sillimanite (Al₂SiO₅), Au-on-Al substitution (4-fold site), substitution level 1/8 by BEEF-vdW -> calculated widest gap near the Fermi level 3.699 eV, calculated gap between filled and empty levels 0.385 eV; vs measured: undoped Al2SiO5 (Pnma): band gap 9.1 eV (single crystal, XPS valence edge plus core-level electron energy loss onset)
HgCN2 (P21/c), Sb substituting for Hg, 1 in 8 by HSE -> calculated widest gap near the Fermi level 1.755 eV, calculated gap between filled and empty levels 0.000 eV
RbEuAsS3 (P21/c), Na substituting for Rb, 1 in 4 by GGA-PBEsol -> calculated widest gap near the Fermi level 0.225 eV, calculated gap between filled and empty levels 0.225 eV; vs measured: undoped RbEuAsS3 (P21/c): band gap 2.0 eV
ThTa₂O₇ (C2/m, #12) by DD-RSH-CAM -> calculated widest gap near the Fermi level 5.366 eV, calculated gap between filled and empty levels 5.366 eV
Nb₂Tl₅S₄Br₉ (Immm, #71), I-on-Br substitution (site 1 of 3), 5.56% I substitution by GGA-PBEsol -> calculated widest gap near the Fermi level 1.601 eV, calculated gap between filled and empty levels 1.601 eV
ordered Ga₀.₅Al₀.₅N (R3m, #160), O-on-N substitution (next to 1 Al and 3 Ga), substitution level 1/16 by mBEEF (remark: doubtful: the cell isn't fully relaxed) -> calculated widest gap near the Fermi level 2.558 eV, calculated gap between filled and empty levels 0.000 eV
La3LuO6 (R-3), N substituting for O (site 1 of 2), 1 in 24 by HISS -> calculated widest gap near the Fermi level 3.320 eV, calculated gap between filled and empty levels 3.320 eV, net spin moment of the cell 1 μB, largest spin moment on one atom 0.787 μB
zinc-blende ZnSe (F-43m, #216), Ni-on-Zn substitution, 25% Ni substitution by GGA-PBEsol (remark: doubtful: the moment doesn't fit the electron count, so bands are partly filled on this k-mesh) -> calculated widest gap near the Fermi level 0.491 eV, calculated gap between filled and empty levels 0.000 eV; vs measured: undoped ZnSe (F-43m): band gap 2.69 eV (direct)